Calculated properties

We ran PET-MAD-S 1.6 (machine-learned potential) on Cd₆Se₃TeS₂ (P31m, no. 157) and found that its volume per atom is 28.6 Å³ per atom.
When C38-type manganese aluminum germanide (-2% strain applied along the [001] axis) is calculated with PBEsol, the volume per atom is 14.2 Å³ per atom. In experiments on unstrained MnAlGe (P4/nmm), the volume is 15.15 Å³/atom (diffraction).
When Sr₂CuZn (R3m, no. 160) (+2.4% strain applied along the [112̄0] axis) is calculated with PET-MAD-S 1.6 (machine-learned potential), the volume per atom is 33.4 Å³ per atom.
When La₄Pd₃O₈ (I4/mmm, no. 139) is calculated with HSE06, the volume per atom is 14.6 Å³ per atom.
We ran OFR2 on Zr₅Mo₂ (I4/mmm, no. 139) and found that its volume per atom is 20.2 Å³ per atom.
We ran r2SCAN on K₄CdAs₂ (R3̄m, no. 166) (at 2 GPa) and found that its volume per atom is 34.8 Å³ per atom. Measurements on K4CdAs2 (R-3m) at ambient pressure find a volume of 38.42 Å³/atom (diffraction).
When Mn3FeAl4 (P4/mmm) (+3% biaxial strain in the (110) plane) is calculated with r2SCAN (remark: doubtful: the cell isn't fully relaxed), the volume per atom is 13.3 Å³ per atom.
When SrCaSb (I4/mmm, no. 139) (at 2 GPa) is calculated with MACE-MPA-0+D3(BJ) (machine-learned potential), the volume per atom is 31.5 Å³ per atom.
We ran PBEsol on Cu₃Ag (I4/mmm, no. 139) and found that its volume per atom is 12.7 Å³ per atom.
We ran r2SCAN on NaLiLaScTe₄ (P2/m, no. 10) and found that its volume per atom is 30.4 Å³ per atom.
When SiGe (P6₃mc, no. 186) is calculated with MACE-MPA-0 (machine-learned potential), the volume per atom is 21.7 Å³ per atom.
We ran SCAN+rVV10 on YAg₄Ga (F4̄3m, no. 216) and found that its volume per atom is 18.9 Å³ per atom.
When cubic germanium monotelluride is calculated with SCAN+rVV10, the volume per atom is 25.9 Å³ per atom. In the lab, it shows a volume of 26.81 Å³/atom (diffraction).
We ran MACE-MPA-0 (machine-learned potential) on Pt2CuAl (P4/mmm) and found that its volume per atom is 14.1 Å³ per atom.
When Ti₃Mo₂Pt (P4/mmm, no. 123) (at 2 GPa) is calculated with HSE06, the volume per atom is 15.4 Å³ per atom.
When Mg3CoMn6O16 (P3m1) is calculated with r2SCAN (remark: not the ground state), the volume per atom is 10.1 Å³ per atom.
When Y3InO (Pm-3m) is calculated with r2SCAN, the volume per atom is 21.7 Å³ per atom.
When PTaO₄ (Amm2, no. 38) is calculated with r2SCAN, the volume per atom is 16.5 Å³ per atom.
We ran r2SCAN on NaLiCl₂ (Amm2, no. 38) and found that its volume per atom is 23.7 Å³ per atom.
We ran r2SCAN+rVV10 on TiMoS₃Se (Cm, no. 8) and found that its volume per atom is 19.1 Å³ per atom.
When SrZnO2 (R-3m) (+2% biaxial strain in the (10-10) plane) is calculated with PBEsol, the volume per atom is 18.8 Å³ per atom. Experiment gives unstrained SrZnO2 (Pnma) a volume of 13.90 Å³/atom (diffraction).
When Fe₂GaV (Fm3̄m, no. 225) (under biaxial strain of -1.5% in the (001) plane) is calculated with r2SCAN+SOC, the volume per atom is 11.1 Å³ per atom.
We ran PBEsol+D3(BJ) on Ga₂TeSSe (Cc, no. 9) and found that its volume per atom is 26.5 Å³ per atom.
When CoNi₂In₃ (P4/mmm, no. 123) is calculated with PBEsol, the volume per atom is 14.8 Å³ per atom.